Simulation summary

formula & symmetry & case & functional & remark & result & observed \\
\hline
Pd$_5$AuSn$_2$ & #38 & - & PET-OMat-S (machine-learned potential) & - & shear modulus (Hill average) 31.15 GPa; Young's modulus (Hill average) 86.90 GPa & - \\
InBNAs & #156 & in the unit cell of InBNP & LDA & - & density of states within about 0.2 eV of the Fermi level 0.380 states/eV per atom & - \\
Na3SbO4 & P-43n & - & PET-OMat-S (machine-learned potential) & - & volume 15.7 Å³ per atom & Na3SbO4 (P2/c): volume 12.21 Å³/atom (diffraction) \\
Zn$_2$SeTe & #156 & - & revTPSS & - & electron effective mass 0.12 electron masses & - \\
ZrSe$_2$ & - & two-dimensional (2D) nanosheet & r2SCAN & - & electron affinity 5.11 eV & - \\
Al & - & - & rSCAN & - & volume 15.9 Å³ per atom & volume 16.41 Å³/atom (diffraction) \\
Sn5Si & P-3m1 & - & PET-MAD-S 1.6 (machine-learned potential) & - & volume 32.7 Å³ per atom & - \\
InScN2 & P3m1 & - & PW91 & - & computed band gap 1.49 eV & - \\
Hf2Ta3Nb2C7 & I4mm & - & PBEsol & - & density of states within about 0.4 eV of the Fermi level 0.296 states/eV per atom & - \\
Sn$_3$GeO$_8$ & #65 & - & rigid-ion Morse (force field) & - & lowest optical phonon at the zone centre (negative if imaginary) 166.9 cm⁻¹ & - \\
SrZrO$_3$ & #38 & - & CHGNet 0.3.0 (machine-learned potential) & without LO-TO splitting & highest zone-center phonon 539 cm⁻¹ & - \\
Hf2ZrGeSi2N8 & C2 & - & PBEsol & - & shortest distance from Si to its first shell of neighbours 1.709 Å; longest distance from Si to its first shell of neighbours 1.773 Å & - \\
ZrSi7C8 & P3m1 & - & PET-OMat-S (machine-learned potential) & - & elastic constant C11 411.3 GPa; elastic constant C12 96.51 GPa; elastic constant C13 54.45 GPa; elastic constant C33 474.6 GPa; elastic constant C44 -148.7 GPa & - \\
PbMgSeTe & #156 & - & RPBE & - & computed smallest direct gap 2.014 eV & - \\
MoS$_2$ & - & two-dimensional (2D) nanosheet & PBEsol & - & electron affinity 4.16 eV & - \\
WReO6 & Fm-3m & - & PET-OMat-S (machine-learned potential) & - & volume 14.0 Å³ per atom & - \\
HfZrSe2Te2 & - & sheet & PBE & - & work function 4.76 eV & - \\
Mo$_4$O$_5$ & #87 & - & LDA & doubtful: the cell's symmetry or starting geometry may have kept it from a lower structure & volume 10.6 Å³ per atom & - \\
Mn3CoNi4 & Cmmm & +0.8% biaxial strain in the (001) plane & PBE & - & longest distance from Co to its first shell of neighbours 2.669 Å; strain normal to the (001) plane -0.631 % & - \\
ScBiO$_3$ & #161 & - & PBE & doubtful & electron effective mass 0.73 electron masses & - \\
HfZr$_3$O$_8$ & #221 & - & PBEsol & - & density 7.471 g/cm³; mean distance to the nearest neighbour 2.186 Å; lattice constant a 5.052 Å; mean distance from the Hf site to its 8 nearest neighbours 2.185 Å & - \\
Cd$_2$TiSnO$_6$ & #146 & ε$_{biax}$ = +2% in the (0001) plane & LDA & - & computed smallest direct gap 2.095 eV & - \\
rutile MoO$_2$ & #136 & - & PBE & - & largest spin moment on one atom 1.146 μB & - \\
EuCo$_4$Al & #191 & - & PBE+U & - & largest spin moment on one atom 6.740 μB & - \\
Pb$_2$HfSnS$_6$ & #25 & - & PET-OMat-S (machine-learned potential) & - & volume 27.4 Å³ per atom & - \\
Ga$_4$P$_3$F$_3$ & #5 & - & HSE06@PBE & - & computed band gap 1.44 eV & - \\
Na3LiZn2S4 & Imm2 & - & HSE06@PBE & - & computed band gap 2.52 eV & - \\
Ge$_7$Sn & #31 & - & PET-OMAD-S (machine-learned potential) & - & volume 24.2 Å³ per atom & - \\
PbSi$_5$C$_5$Sn & #156 & at 2 GPa & r2SCAN & doubtful & density of states within about 0.4 eV of the Fermi level 0.117 states/eV per atom & - \\
ScTa & #123 & - & SCAN & - & density of states within about 0.2 eV of the Fermi level 1.002 states/eV per atom & - \\
WAs & I41md & on the lattice of TaAs & PW91 & - & density of states within about 0.2 eV of the Fermi level 0.707 states/eV per atom; mean Fermi velocity 3.699 10⁵ m/s & - \\
Mg2ZnO3 & P-6m2 & - & PET-OMAD-S (machine-learned potential) & - & volume 11.2 Å³ per atom & - \\